Computed values

CaP$_6$ [Pm$\bar{3}$m] by r²SCAN => E$_f$ 0.7 eV atom⁻¹
Hf$_2$Zr$_2$C$_3$N [R$\bar{3}$m] by PET-OMat-S (machine-learned potential) => mean atomic volume 13 Å3/atom
InI [Cmcm] by PET-OMAD-S (machine-learned potential) => E$_f$ -0.6 eV atom⁻¹; vs expt.: formation enthalpy = -27.8 kcal/mol (298 K)
Mg2AsI [R3m], +3% uniaxial strain along [11-20] by GGA-PBEsol => lowest optical phonon frequency at Γ (imaginary shown as negative) 36.56 1/cm
Pb2ZrSnO6 [P4mm], -1% biaxial strain in the (110) plane by GGA-PBEsol => hole effective mass m$_h$* harmonically averaged over directions 1.006 m_0, energy relative to the unstrained structure 2.562 meV/atom, avg. in-plane stress (+ = tension) -2.689 GPa
2H-WSe2 [P63/mmc], -4.5% uniaxial strain along [0001] by PET-OMat-S+D3(BJ) (machine-learned potential) => energy relative to the unstrained structure 9.697 meV/atom, σ$_{uniaxial}$ (tensile > 0) -3.897 GPa
ordered ScRuGe$_{0.5}$Si$_{0.5}$ [Pmn2$_1$], same cell size and shape as Y$_2$Ru$_2$GeSi by GGA-PBE => mean distance to the closest neighbouring atom 2.623 Å, mean distance between the scandium site and the 16 closest atoms 3.223 Å
InAl3As4 [P2/m], at 7.5 GPa by r²SCAN => density of states within about 0.2 eV of the Fermi energy 0.197 states/eV per atom
Fe$_2$Co$_3$Pt$_3$ [P$\bar{4}$m2] by GGA-PBEsol => density of states within about 0.2 eV of the Fermi energy 0.833 states/eV per atom, spin polarization around the Fermi energy -44.80 %, max. atomic spin moment m$_s$ 2.907 μB
HfZr2TiN4 [Cm] by SevenNet-l3i5 (machine-learned potential) => E$_f$ -1.7 eV atom⁻¹
CuInO$_2$ (copper indium oxide) [P4mm] by LAK => density of states within about 0.2 eV of the Fermi energy 0.357 states/eV per atom, average Fermi velocity 5.005 10⁵ m/s
Sb2TiScO6 [Pmm2] by GGA-PBEsol => density of states within about 0.2 eV of the Fermi energy 0.266 states/eV per atom, spin polarization around the Fermi energy 54.53 %, max. atomic spin moment m$_s$ 0.366 μB
AlB$_3$N$_4$ [Pm], [100]–[010] shear strain: +3.6% by PET-MAD-S 1.6 (machine-learned potential) => energy relative to the unstrained structure 7.111 meV/atom, shearing stress 8.215 GPa
rutile SnO2 [P42/mnm] by PET-MAD-S 1.6 (machine-learned potential) (remark: without LO-TO splitting) => top zone-centre optical mode 760 1/cm; vs expt.: highest zone-centre phonon = 773 cm⁻¹ (rutile (cassiterite), Raman)
ordered PtGe$_{0.125}$Si$_{0.875}$ [Pm], (010) in-plane biaxial strain of -2.25% by GGA-PBEsol => density of states within about 0.4 eV of the Fermi energy 0.236 states/eV per atom, energy relative to the unstrained structure 10.51 meV/atom, avg. in-plane stress (+ = tension) -5.007 GPa
InAlO$_3$ [P6$_3$/mmc] by LDA => theoretical band gap E$_g$ 2.3 eV